{"formula": "MnZnPCl", "case": "sheet", "xc": "PBE", "remark": "not the ground state; doubtful", "work function [eV]": 4.52}
{"formula": "CuNi", "sg": "Pm-3m", "case": "under an applied pressure of 12 GPa", "xc": "PBE", "unit-cell edge length a [angstrom]": 2.779, "mass per unit volume [g/cm^3]": 9.461, "nearest-neighbor distance averaged over all atoms [angstrom]": 2.406, "average nearest-neighbor distance at the 8-coordinate Ni site [angstrom]": 2.406}
{"formula": "Nb5N6", "sg": "P6_3/mcm", "case": "biaxial ε∥ = -1.5%, (0001) plane", "xc": "PBEsol", "volume per atom [Å3/atom]": 10.7, "expt.": "unstrained Nb5N6 (P63/mcm): volume = 11.02 Å³/atom (diffraction)"}
{"formula": "MnRu", "sg": "Cmmm", "xc": "WC", "remark": "not the ground state", "calculated band-gap energy [eV]": 0.00}
{"formula": "W3NbS4Se4", "sg": "P3m1", "xc": "PBE+D3(BJ)", "volume per atom [Å3/atom]": 18.9}
{"formula": "Ge2SbAlTe5", "sg": "P3m1", "case": "ordered P3m1 structure with 10% unlike-atom pairs", "xc": "PET-MAD-S 1.6 (machine-learned potential)", "remark": "doubtful: it includes the strain energy of another functional's geometry", "formation energy per atom [eV per atom]": -0.16}
{"formula": "Ga4PN3", "sg": "P-43m", "case": "biaxial ε∥ = -2%, (111) plane", "xc": "PET-OMAD-S (machine-learned potential)", "ΔE vs. the undeformed cell [meV/atom]": 10.79, "average in-plane stress (tensile positive) [GPa]": -6.682}
{"formula": "BN", "sg": "P-6m2", "xc": "r2SCAN", "calculated band-gap energy [eV]": 4.94, "expt.": "optical gap = 6.04 eV (deep-UV cryogenic micro-photoluminescence of the exciton)"}
{"formula": "Mn2PtPd3Ni6", "sg": "Pmm2", "xc": "PBE", "net magnetization [μ_B/atom]": 1.04}
{"formula": "ZnMgO2", "sg": "C2", "case": "-0.75% uniaxial strain parallel to [010]", "xc": "MACE-MPA-0 (machine-learned potential)", "volume per atom [Å3/atom]": 12.3}
{"formula": "rhombohedral FeBiO3", "sg": "R3c", "case": "-4.5% equibiaxial strain in (0001), other strain components zero", "xc": "RPBE", "remark": "not the ground state", "electronic density of states near the Fermi level (within about 0.2 eV) [states/eV per atom]": 0.573, "spin polarization near the Fermi level [%]": -65.55, "maximum spin magnetic moment on a single atom [Bohr magnetons]": 2.724, "expt.": "unstrained FeBiO3 (R3c): ordered moment = 3.8 μB (for Fe, approximate)"}
{"formula": "TiMoN2", "sg": "P-3m1", "case": "+0.5% biaxial strain in the (0001) plane", "xc": "r2SCAN", "volume per atom [Å3/atom]": 9.9}
{"formula": "MoS3", "sg": "Pm-3m", "xc": "r2SCAN", "formation energy per atom [eV per atom]": -0.05, "expt.": "MoS3 (phase not stated): formation enthalpy = -61 kcal/mol, or -0.661 eV/atom (298 K)"}
{"formula": "AlCuO2", "sg": "P6_3/mmc", "case": "same cell size and shape as CuGaO2", "xc": "PBEsol", "remark": "without LO-TO splitting", "top zone-centre optical mode [cm⁻¹]": 756, "expt.": "unstrained AlCuO2 (delafossite, R-3m): highest zone-centre phonon = 767 cm⁻¹ (powder, Raman spectroscopy)"}
{"formula": "PdPtSi", "sg": "P-43m", "xc": "RPBE", "remark": "doubtful: it includes the strain energy of another functional's geometry", "formation energy per atom [eV per atom]": -0.65}
{"formula": "SnPbAs2", "sg": "R3m", "xc": "PET-OMAD-S+D3(BJ) (machine-learned potential)", "volume per atom [Å3/atom]": 31.5}
{"formula": "Co3NiSi4", "sg": "R3", "xc": "PBE", "electronic density of states near the Fermi level (within about 0.2 eV) [states/eV per atom]": 0.391}
{"formula": "pyrophanite (TiMnO3)", "sg": "R-3", "case": "biaxial ε∥ = -1.5%, (0001) plane", "xc": "PBEsol", "unit-cell edge length a [angstrom]": 5.002, "lattice parameter c [angstrom]": 14.29, "mass per unit volume [g/cm^3]": 4.854, "nearest-neighbor distance averaged over all atoms [angstrom]": 1.911, "shortest bond length from Ti to its first coordination sphere [angstrom]": 1.878, "longest Ti bond length in the first coordination shell [angstrom]": 2.075, "expt.": "unstrained TiMnO3 (E2_2 (ilmenite type), R-3): a = 5.14, c = 14.36 Å; unstrained TiMnO3 (pyrophanite, R-3): density = 4.54 g/cm³"}
{"formula": "Sc2O2Te", "sg": "I4/mmm", "xc": "r2SCAN", "directionally averaged hole effective mass (harmonic mean) [m_0]": 0.388}
{"formula": "TiZrTe4", "sg": "P-3m1", "xc": "PBE+D3(BJ)", "volume per atom [Å3/atom]": 26.5}
{"formula": "body-centered cubic K", "xc": "r2SCAN+SOC", "electronic density of states near the Fermi level (within about 0.2 eV) [states/eV per atom]": 0.694, "⟨vF⟩ [10⁵ m/s]": 9.136}
{"formula": "Ta3Si3C5", "sg": "Cm", "xc": "PET-OMat-S (machine-learned potential)", "volume per atom [Å3/atom]": 10.8}
{"formula": "CdHf2", "sg": "I4/mmm", "xc": "PBE", "remark": "without LO-TO splitting", "top zone-centre optical mode [cm⁻¹]": 142}
{"formula": "Ta2NbCN2", "sg": "Pm", "xc": "WC", "electronic density of states near the Fermi level (within about 0.2 eV) [states/eV per atom]": 0.225}
{"formula": "smithsonite (ZnCO3)", "sg": "R-3c", "case": "-1.2% uniaxial strain along [0001]", "xc": "PBEsol", "ε(0)": 9.9, "expt.": "unstrained ZnCO3 (smithsonite, R-3c): static permittivity = 9.5"}
{"formula": "GaIn2P2As", "sg": "I-4m2", "xc": "PBE0@PBE", "calculated lowest direct band-gap energy E_dir [eV]": 1.735}
{"formula": "MgZrCSe", "sg": "P3m1", "xc": "PBE", "calculated band-gap energy [eV]": 0.98}
{"formula": "HgPt2Te3", "sg": "P-3m1", "case": "biaxial ε∥ = -2%, (0001) plane", "xc": "r2SCAN", "volume per atom [Å3/atom]": 25.0}
{"formula": "PdPtGeSi", "sg": "Pm", "case": "at 2.5 GPa", "xc": "PBEsol", "density of states at the Fermi level [states/eV per atom]": 0.260}
{"formula": "TiSi3C4", "sg": "P3m1", "xc": "GFN1-xTB (tight binding)", "electron effective mass m* [m_0]": 1.37}
{"formula": "WAs2", "sg": "C2/m", "xc": "PET-OMAD-S (machine-learned potential)", "volume per atom [Å3/atom]": 16.7}
{"formula": "WSSe", "case": "atomically thin sheet", "xc": "r2SCAN+SOC", "electron affinity (EA) [eV]": 3.89}